In₂NAs [Pmn2₁] / SevenNet-l3i5 (machine-learned potential) / volume: 21.6 Å³ per atom
TiZrSi₄ [Amm2] / r²SCAN / volume: 15.5 Å³ per atom
L12 AuCu₃ [Pm3̄m] / GGA-PBE / volume: 13.7 Å³ per atom; vs experimental value: volume 13.08 Å³/atom (diffraction)
InNa₃ [Fm3̄m] / DFT-LDA / volume: 26.7 Å³ per atom
Al₃Ga₂InAs₅P [Cm] / GGA-PBEsol / volume: 23.1 Å³ per atom
Hf₂SrBaO₆ [P4/mmm] / SevenNet-0 (machine-learned potential) / volume: 14.5 Å³ per atom
AlGaInP₃ [P3m1] / PET-MAD-S 1.6 (machine-learned potential) / volume: 22.1 Å³ per atom
Zn₂Mg₂Br₃Cl₅ [P1] / DFT-LDA / volume: 22.2 Å³ per atom
zinc-blende GaN [F-43m] / SevenNet-l3i5+D3(BJ) (machine-learned potential) / volume: 11.5 Å³ per atom; vs experimental value: GaN (P63mc): volume 11.52 Å³/atom (diffraction)
AgAu [R3̄m] / vdW-DF / volume: 19.4 Å³ per atom
Al₂Ga₂ScLu₃O₁₂ [R3] / r²SCAN / volume: 10.5 Å³ per atom
Sn₄Ge₃C [P4̄3m] / PW91 / volume: 26.3 Å³ per atom
TaVH [Cm] / GGA-PBEsol / volume: 11.0 Å³ per atom
Na6CdBr8 [Fm-3m] / GGA-PBEsol / volume: 27.6 Å³ per atom
Na4BrF3 [Pm-3m] / PET-MAD-S 1.6 (machine-learned potential) / volume: 16.8 Å³ per atom
SnSi₃C₂Ge₂ [P3m1] / PET-OMat-S (machine-learned potential) / volume: 17.3 Å³ per atom